Computed values

HSE06 run on trigonal ZrTi3C2S2 in P3m1, no. 156, neutral titanium-site vacancy (site 3 of 3), 32-site supercell, all Δμ = 0 relative to the elemental phases (remark: doubtful: it includes the strain energy of another functional's geometry) finished: formation energy = 4.97 eV
PBEsol run on triclinic Cd2HgZnS4 in P1, no. 1, neutral mercury-site vacancy, supercell size: 32 atoms (remark: doubtful: the moment doesn't fit the electron count, so bands are partly filled on this k-mesh) finished: net spin magnetic moment per cell = 0.746 Bohr magnetons, highest spin magnetic moment among all atomic sites = 0.079 Bohr magnetons
r2SCAN run on Sn2Ge5Si in Cm, neutral Si-on-Sn antisite (next to 1 Ge, 2 Si and 1 Sn), 32-atom cell finished: mean radial shift ⟨Δr⟩ of the defect's first neighbours (negative if inward) = -0.172 angstrom, largest displacement magnitude among host-lattice atoms = 0.177 angstrom
PBEsol run on BaAg2Sn3 in P6/mmm, neutral Ba vacancy, 36-atom cell finished: DOS within ~0.4 eV of E_F = 0.369 states/eV per atom
PET-OMat-S (machine-learned potential) run on orthorhombic HgZn2S3 in Pmm2, no. 25, neutral zinc-site vacancy (site 1 of 3), 48-site supercell, all Δμ = 0 relative to the elemental phases finished: formation energy = 3.15 eV
MACE-MPA-0 (machine-learned potential) run on rhombohedral BaTiO3 in R3m, H substituting for O, 1 in 21 finished: substitution energy = 3.83 eV
r2SCAN run on triclinic YNiZn11 in P-1, no. 2 finished: DOS within ~0.4 eV of E_F = 0.339 states/eV per atom
r2SCAN+D3(BJ)-ATM run on (010) monoclinic BaCaC2O6 surface in P21/m, no. 11, 10.4 Å slab (remark: doubtful: it includes the strain energy of another functional's geometry) finished: surface formation energy = 0.94 J/m2
B3PW91 run on cubic ZnAl2Se4 in Fd-3m, no. 227 finished: calculated band-gap energy = 2.87 eV; vs measured: ZnAl2Se4 (I-4): band gap = 3.52 eV (13 K, optical energy gap)
r2SCAN run on (10-10) hexagonal Mg2Ge surface in P-62m, no. 189, 12.3 Å slab finished: surface formation energy = 0.88 J/m2
rev-vdW-DF2 run on SnBr2 in Pnma, neutral Br vacancy (2-fold site), 24-atom cell, Sn-rich finished: formation energy = 1.38 eV
PET-OMat-S (machine-learned potential) run on Y4Cd4Al3Ga in Imm2 finished: formation energy from the elements = -0.41 eV atom⁻¹
r2SCAN+D3(BJ) run on monoclinic NbTeBr3 in P2/c, no. 13, neutral copper interstitial defect, supercell size: 40 atoms finished: largest displacement magnitude among host-lattice atoms = 0.163 angstrom
HSE12s+SOC run on Hf4Bi3Sb5 in Fmm2 (remark: doubtful) finished: DOS within ~0.4 eV of E_F = 0.294 states/eV per atom
SevenNet-0 (machine-learned potential) run on (100) tetragonal Sc4Ru3Co surface in I4/mmm, no. 139, 4.4 Å slab finished: surface formation energy = 1.41 J/m2
LDA run on epsilon-TaN in P-62m, no. 189, palladium atom occupying a tantalum lattice site (3-fold site), on 1 of 18 sublattice sites finished: DOS within ~0.4 eV of E_F = 0.219 states/eV per atom
sX-LDA run on (10-10) hexagonal Ca3STe2 surface in P63/mmc, no. 194, 7.3 Å slab (remark: doubtful: the cells may differ in a second way, such as a distortion that only some of them made, so their differences needn't come from the stated change) finished: ionisation energy = 4.34 eV
PBEsol run on monoclinic In4NP2As in Cm, no. 8 (remark: without LO-TO splitting) finished: highest-frequency Γ mode without LO–TO splitting = 484 cm-1
r2SCAN-L run on orthorhombic YbPdIr in Imma, no. 74 finished: DOS within ~0.4 eV of E_F = 0.568 states/eV per atom
r2SCAN run on (010) monoclinic La2Mn2CGe2 surface in C2/m, no. 12, 4.1 Å slab finished: DOS within ~0.2 eV of E_F = 0.641 states/eV per atom, spin polarization around the Fermi energy = 15.56 %, highest spin magnetic moment among all atomic sites = 3.404 Bohr magnetons
r2SCAN run on Co2AlSi, (110) film, about 8 Å thick (on the ordered crystal's own axes), with In for the outermost Al (remark: doubtful) finished: work function = 4.47 eV
r2SCAN run on (101) tetragonal Sr4Mg3 surface in I4/mmm, no. 139, 8.1 Å slab finished: surface formation energy = 0.52 J/m2
HISS run on monoclinic Ir4In3Sn3 in P2/m, no. 10 finished: calculated band-gap energy = 0.00 eV
BEEF-vdW run on (100) orthorhombic La3Cu surface in Imm2, no. 44, 3.6 Å slab (remark: doubtful: it includes the strain energy of another functional's geometry) finished: surface formation energy = 0.93 J/m2
HSE06 run on monoclinic Sr5S4Se in C2/m, no. 12 finished: formation energy from the elements = -2.32 eV atom⁻¹
PBEsol run on tetragonal Mn2B in I4/mcm, no. 140, molybdenum atom occupying a manganese lattice site, on 1 of 16 sublattice sites (remark: doubtful) finished: highest spin magnetic moment among all atomic sites = 0.425 Bohr magnetons
PBEsol run on delafossite CuGaO2, niobium atom occupying a gallium lattice site, 25% Nb substitution (remark: doubtful: the moment doesn't fit the electron count, so bands are partly filled on this k-mesh) finished: net spin magnetic moment per cell = 1.44 Bohr magnetons, highest spin magnetic moment among all atomic sites = 0.702 Bohr magnetons
SevenNet-0 (machine-learned potential) run on trigonal Ac2PH2Br in P-3m1, no. 164, neutral oxygen interstitial defect, 24-site supercell, all Δμ = 0 relative to the elemental phases finished: formation energy = -3.58 eV
HSE03 run on (100) tetragonal VO2 surface in I4/m, no. 87, 15.0 Å slab finished: total magnetic moment per atom = 0.33 μ_B/atom
r2SCAN run on orthorhombic HfTi7C2N2 in Pmm2, no. 25, phosphorus atom occupying a carbon lattice site (site 2 of 2), on 1 of 8 sublattice sites finished: DOS within ~0.4 eV of E_F = 0.528 states/eV per atom
HSE06 run on trigonal AgAlS2 in P3m1, no. 156, calcium atom occupying a silver lattice site, on 1 of 9 sublattice sites finished: calculated widest gap in the density of states around E_F = 2.113 eV, calculated ε(lowest unoccupied) − ε(highest occupied) = 0.000 eV; vs measured: undoped AgAlS2 (I-42d): band gap = 3.13 eV (single crystal, room-temperature gap)
rev-vdW-DF2 run on cubic HfZrZn4 in F-43m, no. 216 finished: DOS within ~0.4 eV of E_F = 0.949 states/eV per atom